Calculated properties

## ScAsO3 (R3m)
PBEsol0+SOC results
computed band gap: 6.37 eV

## C2F6Se (P21/m)
rev-vdW-DF2 results
computed band gap: 2.68 eV

## Ba3As2Sb (P-62m)
B1WC results
computed band gap: 0.94 eV

## ZnAs2Te (R3m)
HSE06+D3(BJ) results
computed band gap: 0.90 eV

## NbCr3C4 (Pm-3m), -2% biaxial strain in the (001) plane
SCAN+rVV10 results
computed band gap: 0.00 eV

## C4H12Si (Pnma)
rVV10 results
computed band gap: 5.58 eV

## Pt2Lu2O7 (Fd-3m)
HSE06 results
computed band gap: 3.30 eV

## In5MnLa (P4/mmm), +0.5% biaxial strain in the (100) plane
r2SCAN results
computed band gap: 0.00 eV

## GaHg2NaO4 (I-42m)
HSE06 results
computed band gap: 1.23 eV

## Hf6NO (P3)
HSE06 results
computed band gap: 0.00 eV

## AgH (P6_3mc)
HSE06 results
computed band gap: 1.67 eV

## InSeBr (P3m1)
SCAN results
computed band gap: 2.07 eV

## WFeP2 (P-6m2)
LDA results
computed band gap: 0.00 eV

## ZnMg2GeO4 (C2/m)
DD-RSH-CAM results
computed band gap: 3.66 eV

## Al6TiNi3Pt2 (Amm2), +2.25% uniaxial strain along [100]
rMS-RPBEl results
computed band gap: 0.00 eV

## ScNi4Cu (F-43m)
M06-SX results
computed band gap: 0.00 eV

## Pb4Pd (Ccce), on the lattice of PdSn4
r2SCAN results
computed band gap: 0.00 eV

## BaSrAgCuO4 (Pmmm), +1.2% shear strain between [100] and [001]
PBEsol+DMFT results
computed band gap: 0.00 eV

## Cu2SiS4 (I-42m), on the lattice of Cu2SiSe4
SOGGA results
computed band gap: 0.00 eV

## C6H16Al2Cl4N2 (P-1), +1% uniaxial strain along [010]
HSE06+D3 results
computed band gap: 7.00 eV

## In2Ca3O6 (I4/mmm), at 3 GPa
RS-DDH results
computed band gap: 3.18 eV

## α-Ti (P6_3/mmc), -0.5% biaxial strain in the (11-20) plane
PBEsol+DMFT results
computed band gap: 0.00 eV
lab value: unstrained Ti (P63/mmc): band gap = 0 eV (a metal, no gap)

## PtPdRb2O4 (C2), Amm2 order
WC results
computed band gap: 0.00 eV

## C10H6S2 (P-1)
SCC-DFTB+LJ (tight binding) results
computed band gap: 2.73 eV

## AlLiSiGeO6 (P2), +1% biaxial strain in the (010) plane
r2SCAN results
computed band gap: 4.98 eV

## Al2Ba2O5 (P4/mmm), at 10 GPa
PBEsol results
remark: doubtful: two programs disagree under PBEsol
computed band gap: 1.00 eV

## P (Pa-3)
TM results
computed band gap: 1.65 eV
lab value: P (A17, Cmce): band gap = 0.3 eV

## stannite Cu2ZnSiTe4 (I-42m), +0.8% biaxial strain in the (001) plane
HSE06 results
computed band gap: 1.11 eV
lab value: unstrained Cu2ZnSiTe4 (stannite, I-42m): band gap = 1.47 eV (300 K, direct)

## V2MgSe4 (C2/m)
PBEsol results
computed band gap: 0.00 eV

## Sc6HfZr (Pmm2)
HSE06 results
computed band gap: 0.00 eV

## Os4O5 (Cmcm)
r2SCAN results
computed band gap: 0.00 eV

## RuPbO3 (Pnma), at 8 GPa
HSE06 results
computed band gap: 0.00 eV